Simulation summary

Compound; Space group; Case; Theory; Remark; Result; observed
In2AsP; P4/mmm; -; PBEsol+SOC; doubtful; average electron speed at the Fermi level 6.586 10⁵ m/s; -
ScPo; P63/mmc, hexagonal; -; N12; doubtful; average electron speed at the Fermi level 2.826 10⁵ m/s; -
AgAuNiSn; P3m1; at 10 GPa; r2SCAN-L; doubtful; average electron speed at the Fermi level 5.986 10⁵ m/s; -
PuSb; Fm-3m; -; DFT (PBEsol); -; "average electron speed at the Fermi level 0.679 10⁵ m/s; DOS spin polarization near EF 97.27 %; largest atomic spin magnetic moment 4.842 μ_B; structural energy difference relative to the Pm-3m form -7.34 meV atom⁻¹"; ordered moment 0.75 μB (single crystal, for Pu, neutron diffraction)